## hexagonal NaTaTe2 (space group P6_3/mmc, No. 194)
r2SCAN results
computed minimum direct energy gap: 0.91 eV

## tetragonal Na2BaCaAs2 (space group P4/nmm, No. 129)
HSE06 results
computed minimum direct energy gap: 0.95 eV

## monoclinic LaAu3O6 (space group C2/m, No. 12)
HSE06 results
computed minimum direct energy gap: 2.72 eV

## monoclinic Li4CaCdO4 (space group P2/m, No. 10)
r2SCAN results
computed minimum direct energy gap: 3.74 eV

## Cs2CuHSe2 (space group C2/m)
HSE06 results
computed minimum direct energy gap: 2.61 eV

## tetragonal copper(I) perrhenate (space group I-4, No. 82)
r²SCAN+rVV10 results
computed minimum direct energy gap: 1.53 eV

## palmierite-type strontium orthovanadate
r2SCAN results
computed minimum direct energy gap: 4.25 eV
experiment: optical gap 3.75 eV (powder, diffuse reflectance edge)

## LuTcO5 (space group I-4)
HSE06 results
computed minimum direct energy gap: 0.54 eV

## SnTeO5 (space group P21/c)
HSE06 results
computed minimum direct energy gap: 2.34 eV

## rhombohedral YSI (space group R-3m, No. 166)
HSE06+D3 results
computed minimum direct energy gap: 3.60 eV
crystallographic density Dx: 4.62 g/cc
E_compound − E_competing phases: 15 meV/atom
experiment: YSI (hexagonal): density 4.03 g/cm³ (X-ray density)

## Rb2HfTeO6 (space group Fm-3m)
HSE06 results
computed minimum direct energy gap: 4.02 eV

## BiCdO2Br (space group Amm2)
HSE06+D3 results
computed minimum direct energy gap: 3.47 eV
crystallographic density Dx: 7.44 g/cc
E_compound − E_competing phases: 16 meV/atom

## orthorhombic aluminum tetraoxycarbide (space group Cmc2_1, No. 36)
HSE06 results
computed minimum direct energy gap: 4.98 eV

## CsKMg2F6 (space group Fm-3m)
HSE06 results
computed minimum direct energy gap: 8.90 eV

## rhombohedral MgAl2Se4 (space group R-3m, No. 166)
r²SCAN+rVV10 results
computed minimum direct energy gap: 2.17 eV

## orthorhombic Al2TeSe2 (space group Imm2, No. 44)
HSE06+D3 results
computed minimum direct energy gap: 0.97 eV
crystallographic density Dx: 4.40 g/cc

## Ga2O3 (space group I4/mmm)
HSE06 results
computed minimum direct energy gap: 2.57 eV
experiment: Ga2O3 (β, monoclinic, C2/m): smallest direct gap 4.76 eV

## hexagonal SrCdOS (space group P6_3mc, No. 186)
HSE06 results
computed minimum direct energy gap: 3.00 eV

## tetragonal caesium lithium tungstate (space group I-4, No. 82)
HSE06 results
computed minimum direct energy gap: 6.26 eV

## epsilon-Bi2O3 (space group Pccn)
HSE06 results
computed minimum direct energy gap: 3.27 eV
experiment: Bi2O3 (β, tetragonal, P-421c): band gap 2.58 eV

## tetragonal Be2AsI (space group I-42d, No. 122)
HSE06+D3 results
computed minimum direct energy gap: 2.40 eV
crystallographic density Dx: 4.64 g/cc

## tetragonal Sr2ZnGe2OSe4S2 (space group P-42_1m, No. 113)
r2SCAN results
computed minimum direct energy gap: 2.26 eV

## fluorite-type mercury(II) fluoride
HSE06 results
computed minimum direct energy gap: 2.90 eV
computed Eg (with SOC): 2.48 eV

## triclinic V2Mo2O11 (space group P-1, No. 2)
HSE06 results
computed minimum direct energy gap: 2.53 eV

## NaAlH4 (space group I41/a)
HSE06 results
computed minimum direct energy gap: 5.97 eV

## trigonal ZnInIO6 (space group P321, No. 150)
HSE06+D3 results
computed minimum direct energy gap: 3.28 eV
crystallographic density Dx: 6.41 g/cc
E_compound − E_competing phases: 33 meV/atom

## double perovskite Ba2CdTeO6
HSE06 results
computed minimum direct energy gap: 2.97 eV
experiment: Ba2CdTeO6 (I4/m): band gap 3.3 eV (powder, diffuse reflectance)

## trigonal barium zincate (space group P3_121, No. 152)
HSE06 results
computed minimum direct energy gap: 3.96 eV

## monoclinic Cu2ZrTe3 (space group C2/m, No. 12)
HSE06 results
computed minimum direct energy gap: 0.53 eV

## tetragonal CaLa2Se4 (space group I-42d, No. 122)
r2SCAN results
computed minimum direct energy gap: 2.24 eV

## trigonal SrInIO6 (space group P312, No. 149)
HSE06+D3 results
computed minimum direct energy gap: 4.43 eV
crystallographic density Dx: 5.46 g/cc
E_compound − E_competing phases: 6 meV/atom

## rhombohedral KLaCdTe3 (space group R3m, No. 160)
HSE06 results
computed minimum direct energy gap: 2.11 eV